Q: What does PET-OMat-S (machine-learned potential) give for tetragonal MgPb2TeO6 (space group P4/mmm) (ordering with P4/mmm symmetry, 33% of pairs unlike)?
A: The volume is 14 Å³/atom.
Measurements on MgPb2TeO6 (Fm-3m) find a volume of 12.79 Å³/atom (diffraction).

Q: What does LDA give for rhombohedral ReSSe (space group R3m)?
A: The volume is 18 Å³/atom.

Q: What does SevenNet-l3i5 (machine-learned potential) give for orthorhombic Nb2WMo3 (space group Cmm2) (-1% isotropic strain within the (001) plane)?
A: The volume is 17 Å³/atom.

Q: What does LDA give for trigonal AlGaN2 (space group P3m1)?
A: The volume is 11 Å³/atom.

Task: estimate the LDA result for face-centered cubic copper (-0.8% isotropic strain within the (001) plane).
Answer: volume 11 Å³/atom
When unstrained Cu (Fm-3m) is measured, the volume is 11.81 Å³/atom (diffraction).

Task: estimate the r2SCAN+D3(BJ) result for trigonal WHfSSe3 (space group P3m1).
Answer: volume 22 Å³/atom

Task: estimate the GGA-PBEsol result for bcc nickel.
Answer: volume 10 Å³/atom
When Ni (Fm-3m) is measured, the volume is 10.94 Å³/atom (diffraction).

Q: What does MACE-MPA-0 (machine-learned potential) give for rhombohedral RbBiSe2 (space group R-3m)?
A: The volume is 33 Å³/atom.

Q: What does GGA-PBE give for orthorhombic Cs3RbF4 (space group Cmmm) (under uniaxial strain of +0.75% in the [100] direction)?
A: The volume is 28 Å³/atom.

Task: estimate the GGA-PBEsol result for LiYCu4 (space group F-43m).
Answer: volume 15 Å³/atom

Task: estimate the r²SCAN result for rhombohedral Ge4SnSiN8 (space group R3m) (+1% isotropic strain within the (0001) plane).
Answer: volume 10 Å³/atom

Task: estimate the SevenNet-l3i5 (machine-learned potential) result for orthorhombic iron monoantimonide (FeSb) (space group Cmcm) (-1.6% isotropic strain within the (001) plane).
Answer: volume 17 Å³/atom

Task: estimate the SevenNet-l3i5 (machine-learned potential) result for AuAlO2 (space group R-3m) (at 6 GPa).
Answer: volume 11 Å³/atom

Q: What does GGA-PBE give for Si5C3Ge2 (space group I-4m2) (+2.4% uniaxial strain along [001])?
A: The volume is 14 Å³/atom.

Task: estimate the PET-OMat-S (machine-learned potential) result for trigonal Ni2SeTe (space group P-3m1).
Answer: volume 17 Å³/atom

Q: What does GGA-PBEsol give for cubic cesium lead tribromide (space group Pm-3m) (under uniaxial strain of -0.8% in the [111] direction)?
A: The volume is 41 Å³/atom.
As measured, unstrained CsPbBr3 (Pm-3m) has a volume of 40.45 Å³/atom (diffraction).

Q: What does revTPSS give for α-titanium (space group P6_3/mmc) (+0.8% isotropic strain within the (0001) plane)?
A: The volume is 17 Å³/atom.
Experimentally, unstrained Ti (P63/mmc) has a volume of 17.66 Å³/atom (diffraction).

Q: What does spline MEAM (force field) give for cubic molybdenum (Mo) (space group Im-3m) (at 10 GPa)?
A: The volume is 15 Å³/atom.
In the lab, Mo (Im-3m) at ambient pressure shows a volume of 15.59 Å³/atom (diffraction).

Q: What does GGA-PBEsol give for monoclinic H2CdTiO4 (space group Pm)?
A: The volume is 9 Å³/atom.

Task: estimate the PET-OMAD-S (machine-learned potential) result for chalcopyrite CuBS2 (+2.4% isotropic strain within the (001) plane).
Answer: volume 14 Å³/atom

Q: What does r²SCAN give for C15 ScAl2 (space group Fd-3m)?
A: The volume is 18 Å³/atom.

Task: estimate the rev-vdW-DF2 result for tetragonal CdGeS2 (space group I4/mcm) (+3.6% isotropic strain within the (001) plane).
Answer: volume 28 Å³/atom

Q: What does PET-MAD-S 1.6 (machine-learned potential) give for trigonal Au4CuAgSn6 (space group P3m1)?
A: The volume is 22 Å³/atom.

Q: What does r²SCAN give for rock-salt SnS (space group Fm-3m)?
A: The volume is 24 Å³/atom.
Measurements on it find a volume of 24.39 Å³/atom (diffraction).

Task: estimate the MACE-MPA-0+D3(BJ) (machine-learned potential) result for trigonal Mg3Zn5O8 (space group P3m1) (ordering with P3m1 symmetry, 12% of pairs unlike).
Answer: volume 12 Å³/atom

Task: estimate the SevenNet-0 (machine-learned potential) result for rhombohedral CuSbF4 (space group R-3m).
Answer: volume 14 Å³/atom

Q: What does SevenNet-l3i5 (machine-learned potential) give for rhombohedral Sc2CO (space group R3m)?
A: The volume is 15 Å³/atom.

Task: estimate the PET-MAD-S 1.6 (machine-learned potential) result for orthorhombic In8SeS4Te3 (space group Cmm2) (under uniaxial strain of -0.75% in the [001] direction).
Answer: volume 29 Å³/atom

Task: estimate the r²SCAN result for rhombohedral strontium subnitride (Sr2N) (space group R-3m) (under uniaxial strain of +0.5% in the [0001] direction).
Answer: volume 30 Å³/atom

Q: What does GGA-PBEsol give for trigonal FeCoPd (space group P3m1) (under uniaxial strain of -2% in the [0001] direction)?
A: The volume is 12 Å³/atom.

Q: What does r²SCAN give for orthorhombic SrCaTi2O6 (space group Cmmm) (+1% isotropic strain within the (001) plane)?
A: The volume is 12 Å³/atom.

Task: estimate the rigid-ion Morse (force field) result for karrooite (magnesium dititanate).
Answer: volume 12 Å³/atom
As measured, it has a volume of 11.37 Å³/atom (diffraction).